DFT results

Formula  Symmetry  Method  Result  measured
LaCoO3  R-3c  r2SCAN+U  volume 11.6 Å³ per atom  LaCoO3 (Pm-3m): volume = 11.15 Å³/atom (diffraction)
Y2Os3Al  P6_3/mmc, #194  DFT-r2SCAN  formation energy -0.41 eV per atom  -
BaSb3  C2/m  DFT-r2SCAN  formation energy -0.69 eV per atom  -
dititanium monoxide  Pbcn, #60  DFT-r2SCAN  volume 12.1 Å³ per atom  -
Rb2CuFeCl6  I4/mmm, #139  DFT-HSE06  calculated band gap 1.73 eV  -
VBrF  I4_1md, #109  r2SCAN+U  density 4.02 g/cm³; energy above competing phases 161 meV/atom  -
NaCd2InTe4  I-42m  DFT-HSE06  formation energy -0.65 eV per atom  -
Ca3In  Fm-3m, #225  the RPA on formation and cohesion (on PBEsol's orbitals)  cohesive energy by the RPA 1.91 eV per atom  -
LaPtGa  P-62m, #189  DFT-r2SCAN  magnetic moment 0.00 μB per atom  -
manganese trifluoride  C2/c, #15  r2SCAN+U  lead of parallel spins over the best other order 8 meV per magnetic atom  -
Na3LaAl2P4  Cm, #8  DFT-r2SCAN  magnetic moment 0.00 μB per atom  -
KTaS2  P6_3/mmc, #194  DFT-r2SCAN  density 5.93 g/cm³; energy above competing phases 40 meV/atom; cohesive energy 5.01 eV/atom  -
ordered LuGa0.5Al0.5O3  P2_1/c, #14  DFT-r2SCAN  magnetic moment 0.00 μB per atom  -
LiHgMoO4  P-1  DFT-r2SCAN  formation energy -1.84 eV per atom  -
NaFe2Pt3  P6/mmm, #191  DFT-r2SCAN  volume 17.2 Å³ per atom  -
NaLiTiO3  C2/m, #12  DFT-r2SCAN  formation energy -2.76 eV per atom  -
RbZnSb  P6_3/mmc, #194  DFT-HSE06  calculated band gap 1.27 eV  -
SrGaSiH  P-3m1  DFT-r2SCAN  formation energy -0.50 eV per atom  -
Ca2PbIrO6  P2_1, #4  DFT-r2SCAN  formation energy -1.94 eV per atom  -
Ba4SrPtTl2  Fmmm, #69  DFT-PBE  volume 41.3 Å³ per atom  -
Sc2FeIr3  P6_3/mmc, #194  DFT-r2SCAN  magnetic moment 0.00 μB per atom  -
Cs2Ni(PO4)(OH)  P2_1, #4  DFT-r2SCAN  volume 17.5 Å³ per atom  -
K2CuO2  Immm, #71  DFT-r2SCAN  density 3.49 g/cm³; energy above competing phases 107 meV/atom; cohesive energy 3.36 eV/atom  -
TlLuHgSe3  Cmcm, #63  rev-vdW-DF2  volume 27.2 Å³ per atom  -